With HSE06 + one-dimensional multiphonon theory, we obtain for a substitutional S impurity neighboring interstitial N in diamond cubic Si (Fd-3m) (M_tot = 0 μ_B at q = +1, M_tot = 1 μ_B at q = 0) (remark: depends on the cell's size; from an extrapolated curve; near or past the s-wave limit, so it only shows fast capture; such values missed their lab check badly, and real capture can be far faster) a direct non-radiative multiphonon capture cross-section for electrons at 300 K, defect initially in charge state +1 of 2e-13 cm², a direct non-radiative multiphonon capture cross-section for electrons at 150 K, defect initially in charge state +1 of 4.3e-13 cm², a direct non-radiative multiphonon capture cross-section for electrons at 450 K, defect initially in charge state +1 of 1.3e-13 cm², a nonradiative electron capture coefficient at 300 K, direct multiphonon emission, for a center initially in charge state +1 of 4.2e-06 cm³/s and a thermal activation energy of σn near 300 K, electron capture at q = +1 of -0.03 eV. Calculations on the gas-phase ion-pair formation e⁻ + SiH3Ph → SiH3⁻ + Ph⁺ + e⁻ with ωB97M-V//ωB97X-D3(BJ) (remark: not checked against measurements) yield an Eth (thermochemical, 0 K) of 10.83 eV. With transition-state theory on RPBE//r2SCAN+rVV10, we obtain for the reaction O-SiH(NMe2)2* + H → O-SiH(NMe2)(NMeCH2)* + H2 (hydrogen abstraction by a radical; following O-H* + SiH(NMe2)3 → O-SiH(NMe2)2* + HNMe2; the grafted Si is bonded to one O of the surface) on silanol-terminated SiO2(101) in the α-cristobalite structure, αOH = 4.9 OH/nm² (single silanols only) (cell cross-section 1.63 nm² parallel to the surface) (remark: not checked against measurements) a common logarithm of the barrier-crossing frequency per free site, in s⁻¹, from the gas at 1 Torr and 100 °C of 5.3, a common logarithm of the barrier-crossing frequency per free site, in s⁻¹, from the gas at 1 Torr and 200 °C of 5.3, a common logarithm of the barrier-crossing frequency per free site, in s⁻¹, from the gas at 1 Torr and 300 °C of 5.3 and a common logarithm of the barrier-crossing frequency per free site, in s⁻¹, from the gas at 1 Torr and 400 °C of 5.3. Calculations on an H atom (neighbours Zn at 1.65 Å (which has 4 O), Zn at 2.11 Å (3 O), In at 2.25 Å (3 O); nearest O at 2.65 and 2.71 Å) at an O vacancy holding one H (charge 0; as H on metal; the missing O was bonded to 1 In and 3 Zn; nearest metals In at 1.6 Å, Zn at 2.2 Å, Zn at 2.3 Å, Zn at 3.0 Å and In at 3.2 Å) in am-InGaZnO4 with LAK on r2SCAN geometries (remark: a learned potential made the glass; it may ionize in a larger cell; this form is never the stable one in HSE06) yield a s-projected atomic spin population (PAW sphere) of 0.036 electrons. With B2GP-PLYP-D3(BJ)//ωB97X-D3(BJ), we obtain for the electron-induced loss of a singly charged chlorine cation from gas-phase TaOCl3 leaving neutral TaOCl2 and 2 free electrons (remark: not checked against measurements) an Eth (thermochemical, 0 K) of 17.81 eV. Calculations on an O atom (neighbours Ga at 1.80 Å (which has 3 O), Ga at 1.85 Å (5 O), Zn at 2.07 Å (5 O); 3.24 Å from the defect) at an O vacancy holding one H (charge 0; as H on metal; the missing O was bonded to 3 Ga; nearest metals Ga at 1.5 Å, Ga at 1.8 Å, Ga at 2.1 Å, Ga at 3.2 Å and Ga at 3.7 Å) in a-GaZnO (Ga:Zn = 5:1) with HSE06 on r2SCAN geometries (remark: a learned potential made the glass; this form is never the stable one in HSE06) yield a s-projected atomic spin population (PAW sphere) of 0.003 electrons and an atomic p spin population (PAW sphere) of 0.050 electrons. With LC-ωPBE-D3(BJ)/SMD//B3LYP-D4, we obtain for Si-Si oxidation by H2O2(aq) at SiF2-Si (edge of H-passivated Si10 cage, Si(100) cluster model) (reactants plus 3 explicit H2O, etchant conc. 1 M, multistep oxidative route) (remark: this method missed its lab check) a Gibbs free energy of the reactant complex relative to the separated reactants at 25 °C of 34.2 kJ/mol, a free energy ΔG of the reaction intermediate referenced to infinitely separated reactants (adduct, 25 °C) of 39.4 kJ/mol, a TS2 free energy relative to the sum of the isolated reactants (Si-O forms as Si-Si and O-O break with H transfer, T = 25 °C) of 74.7 kJ/mol and a G(product complex) − G(separated reactants) at 25 °C of -483.7 kJ/mol. Calculations on the acid dissociation [MoOF4(HF)] ⇌ [MoOF5]⁻ + H⁺ in water with LC-ωPBE-D3(BJ)/SMD//B3LYP-D4 with no outer waters and a literature proton hydration energy (remark: the same calculation in ωB97M-V/SMD missed its lab check; the method's mean absolute error on like measurements is 4.1 log units) yield a pKa value at 25 °C of -11.0. Calculations on the reaction MoH(NH2)Cp2* → Mo(NH2)Cp2* + H* on Mo/N-terminated β-Mo2N(001) with rev-vdW-DF2 yield a Mo-H bond length in the transition state (breaking bond) of 3.00 Å, a TS imaginary mode frequency with a frozen slab (absolute value) of 242 cm-1, a net adsorbate charge at the transition state from Bader analysis of -1.33 e and a ZPE difference between transition state and initial state of -0.08 eV. With r2SCAN+rVV10, we obtain for H2O adsorbed on a full inhibitor layer of pivalic acid (bound by tBuCOOH + NH2* → C5H9O2* + NH3; 3.4 per nm²) on amorphous Si3N4 with surface densities of 4.3 NH2 and 4.3 NH per nm² (cell footprint 1.16 nm²) (remark: one patch of a glass that a learned potential made; the slab has a lower form) a shift in the slab cell's dipole moment caused by adsorption (positive end towards vacuum counted as positive) of 0.04 e Å, a zero-point energy correction to the adsorption energy of 0.11 eV and a harmonic adsorption entropy at 250 °C and 1 bar of -147 J/(mol K). With PBEsol, we obtain for Al:HfO2 in the antipolar Pbca phase, 6.25 cation% Al, with compensating V_O on 1.56% of O sites (on a (111) polar-phase template at +1% epitaxial strain, in its own energetically favored orientation, one Hf30Al2O63 quasirandom configuration) (remark: not checked against measurements) a smallest pseudocubic lattice constant of 5.008 Å, a pseudocubic lattice parameter bpc, with apc ≤ bpc ≤ cpc of 5.035 Å and a largest pseudocubic lattice parameter of 5.218 Å. Calculations on HBr/a-Si2N2O (surface groups per nm²: 1.7 NH2, 3.4 OH, 3.4 NH) (coverage 0.85 per nm², reacted: split into Br (unbound) and H (on N), 1 Br-H bond opened) with r2SCAN+rVV10 (remark: not checked against measurements; one small patch, and a learned potential made the glass; the surface is metastable, as it has a lower form; other products may be lower) yield a reactive adsorption energy from the gas (negative if exothermic) of -1.23 eV. Calculations on gaseous RhCp(C2Me2) (name: (2-butyne)(cyclopentadienyl)rhodium) with binary-encounter-Bethe (BEB) theory on Hartree-Fock orbitals with an ωB97M-V threshold (remark: not checked against measurements; Hartree-Fock's electronic state may differ from DFT's) yield a maximum total electron-impact ionization cross section of 25.9 Å² and an energy of the electron-impact ionisation cross-section maximum of 74 eV. Calculations on the gas-phase silylation Ru(MeCp)2 + SiH4 → Ru(MeCp)(SiH3) + MeCpH (MeCpH: 1-methylcyclopentadiene) with ωB97X-D3(BJ) yield an interatomic distance R(Ru-Si) of the newly created bond in the first product of 2.23 Å, a Ru–Si Mayer bond order in the first product (new bond) of 1.12, a Ru Hirshfeld charge (first product) of 0.19 e, a distance between the newly bonded H and C atoms in the second product of 1.11 Å and a Mayer's bond order for the new hydrogen-carbon bond in the second-listed product of 0.92. Calculations on the reaction NH3* + Br* → NH2* + HBr* on Al-terminated γ-TiAl(110) with RPBE//rev-vdW-DF2 (remark: not checked against measurements) yield an energy change of the surface reaction, each species adsorbed on its own of 1.10 eV. With rev-vdW-DF2, we obtain for the loss of one H atom from adsorbed CH3NCCH2 to the Ru(10-11) surface, leaving CH3NCCH* and H* a C-H bond length in the transition state (breaking bond) of 1.57 Å, a TS imaginary mode frequency with a frozen slab (absolute value) of 913 cm-1, a net adsorbate charge at the transition state from Bader analysis of -0.76 e and a ZPE difference between transition state and initial state of -0.16 eV. Calculations on TiO2 (rutile) ((100) film strained 50% of the way to the lattice of IrO2, space group Pnn2) with r2SCAN+rVV10 (remark: not checked against measurements; functionals give different space groups) yield an oxygen character of the valence-band-edge states of 0.99 and a relative contribution of Ti orbitals to the CB edge of 0.96. Calculations on an O atom (neighbours Ga at 1.81 Å (which has 4 O), Zn at 1.86 Å (2 O), Zn at 1.96 Å (4 O); 5.73 Å from the defect) at an O vacancy holding one H (charge 0; as H on metal; the missing O was bonded to 1 Ga and 2 Zn; nearest metals Ga at 1.8 Å, Zn at 1.9 Å, Zn at 2.1 Å, Zn at 3.0 Å and Ga at 3.4 Å) in a-GaZnO (Ga:Zn = 1:2) with r2SCAN (remark: not checked against measurements; a learned potential made the glass; this form is never the stable one in HSE06) yield a ¹⁷O a_iso of -40.2 MHz, a principal ¹⁷O HFCC (smallest in magnitude) of -30.0 MHz, a ¹⁷O hyperfine tensor eigenvalue of second-largest magnitude of -30.5 MHz and a largest-magnitude ¹⁷O A-tensor principal component of -60.3 MHz. Calculations on Mo incorporated on the Cu sublattice in Al2Cu (I4/mcm) with RPBE on r2SCAN geometries (remark: not checked against measurements) yield a dissolution energy of Mo with elemental bulk Mo and Cu as reference states of 1.11 eV. With r2SCAN, we obtain for an In atom (neighbours O at 2.15, 2.15, 2.15, 2.16 and 2.17 Å; nearest metal Zn at 2.94 Å; 4.52 Å from the defect) at an O vacancy holding one H (charge 0; as H on metal; the missing O was bonded to 2 In and 1 Zn; nearest metals Zn at 1.8 Å, In at 2.1 Å, In at 2.4 Å, Zn at 2.9 Å and Ga at 3.6 Å) in a-In–Ga–Zn–O with cation ratio In:Ga:Zn = 2:1:2 (remark: not checked against measurements; a learned potential made the glass; this method's Ga and In couplings were 30 to 70% too small in two measured radicals; the isotropic part lacks core polarization; this form is never the stable one in HSE06) an a_iso(¹¹⁵In) of 45.1 MHz, a principal hyperfine parameter Aii of ¹¹⁵In (smallest in magnitude) of 44.3 MHz, a ¹¹⁵In HFCC (intermediate-magnitude principal component) of 45.0 MHz and a largest-magnitude principal value of the ¹¹⁵In hyperfine tensor of 46.1 MHz. Calculations on atomic F adsorbed on bare anatase TiO2(101) (coverage 0.86 per nm²) with r2SCAN+rVV10 yield a shortest F_ads–Ti_surf bond distance of 1.76 Å. Calculations on the reaction Si-C + HF → Si-F + H-C of one molecule with one Si-C bond in hydrogen-free a-SiOC containing 9 at.% carbon (Si42C10O64 cell) (arithmetic mean across 3 typical bonds) with r2SCAN+rVV10 (remark: this method missed its lab check on reaction energies; the glass is a bond-switching model) yield a reaction energy relative to the gas-phase molecule and the pristine glass (negative = exothermic) of -0.21 eV. With r2SCAN+rVV10, we obtain for one H2 molecule in amorphous SiOCN with 11% H (modelled as Si40O40N18C10H14) (at one cell's lowest site, centred 2.55 Å from the nearest atom of the undisturbed glass, closest contact H to H 2.40 Å, at rest) (remark: the glass is a bond-switching model) a highest harmonic frequency from the guest-only partial Hessian of 4330 cm-1, a guest harm. vib. freq. (2nd highest, glass fixed) of 270 cm-1, a 3rd highest harmonic eigenfrequency of the guest with the glass immobilised of 250 cm-1, a 4th highest harmonic frequency of the guest (host atoms fixed) of 150 cm-1 and a 5th highest harmonic frequency of the guest (host atoms fixed) of 120 cm-1. Calculations on Zn5Sr (Pnma) (b < c < a) with r2SCAN yield a unit-cell parameter a of 12.969 Å, a lattice parameter b of 5.215 Å and a lattice constant c of 6.640 Å. When Zn5Sr (Pnma) is measured, a = 13.15, b = 5.32, c = 6.72 Å (diffraction, on the paper's own axes). Calculations on gaseous CH2NH2 (name: aminomethyl radical) with ωB97M-V//ωB97X-D3(BJ) (remark: the ion is at best metastable) yield an adiabatic EA of -0.55 eV. With RPBE//rev-vdW-DF2, we obtain for the reaction AlH3Cl* → AlH3* + Cl* on Al/Rh-terminated RhAl(110) an ETS − EIS, with the adsorbed reactant as initial state of 0.62 eV. With r2SCAN-D4//ωB97X-D3(BJ), we obtain for the gas-phase dissociation BCl2(OtBu) → BCl(OtBu) + Cl (remark: not checked against measurements) a bond strength (BDE, 0 K) of 4.92 eV. With ωB97M-V/SMD//B3LYP-D4, we obtain for the first intermediate in the aqueous cleavage of the Si-N bond of SiF3-N(SiH3)2 (a cluster model of silicon nitride) by HF with HCl (3 further explicit waters, etchant at 1 mol/L, its parts already together, associative path; at this point: adduct) a Wiberg bond index (WBI) for the Si-N bond to the departing group of 0.77, a q_IAO(central Si) of 1.99 e and a leaving-nitrogen IAO charge of -1.33 e. Calculations on the aqueous conversion of [Ru(C6H5O7)(OH)(H2O)2]⁻ (octahedral, doublet, ligand bound by 1 alcohol O and 2 carboxyl O, protonated at carboxyl O) to [Ru(C6H4O7)(H2O)3]⁻ (octahedral, doublet, ligand bound by 1 alcohol O and 2 carboxyl O) (balanced by liquid water; ligand, in any protonation state: citrate) with ωB97M-V/SMD//B3LYP-D4 with no outer waters (remark: not checked against measurements) yield a standard free energy change ΔG° at 25 °C of 15.5 kJ/mol. Calculations on the Si impurity on the (100) surface of Cu (Fm-3m) (surface: vicinal (9 -1 1) (no reconstruction), step-edge direction: [011], terrace width: 11.4 Å, coverage: 1 Si per 7.6 Å of step) with RPBE on rescaled PBEsol geometries (remark: not checked against measurements) yield an energy gain on moving from the preferred terrace site to the preferred step site (positive if more stable at the step) of 0.11 eV, a shift in step-edge energy per unit length for terrace-to-step transfer of silicon of -14 meV/Å, a base-10 logarithm of the occupation of the most favourable step site relative to the most favourable terrace site (dilute Boltzmann approximation, 25 °C) of 1.9, a base-10 logarithm of the occupation of the most favourable step site relative to the most favourable terrace site (dilute Boltzmann approximation, 200 °C) of 1.2 and a base-10 logarithm of the occupation of the most favourable step site relative to the most favourable terrace site (dilute Boltzmann approximation, 400 °C) of 0.8. Calculations on a Ga atom (neighbours O at 1.82, 1.87 and 1.94 Å; nearest metal Zn at 2.80 Å; 2.2 Å from the defect) with the most spin in its sphere at an O vacancy (charge +1; the missing O was bonded to 1 In and 2 Ga; nearest metals In at 2.1 Å, Ga at 2.2 Å, Ga at 2.4 Å, Ga at 3.2 Å and In at 3.8 Å) in amorphous In-Ga-Zn oxide (In:Ga:Zn = 3:2:1) with HSE06 on r2SCAN geometries (remark: a learned potential made the glass; this form is never the stable one in HSE06) yield a s-projected atomic spin population (PAW sphere) of 0.168 electrons, an atomic p spin population (PAW sphere) of 0.131 electrons and an on-site d spin population (PAW sphere) of 0.001 electrons. With ωB97M-V//PBE0-D3(BJ), we obtain for the gas-phase reaction SeH(NEtMe) → SeH(NHMe) + C2H4 (remark: not checked against measurements) a ΔH_rxn at 298 K of 85.5 kJ/mol, a reaction free energy at 298 K and 1 bar of 37 kJ/mol, a reaction free energy at 500 K and 1 bar of 4 kJ/mol and a reaction free energy at 700 K and 1 bar of -29 kJ/mol.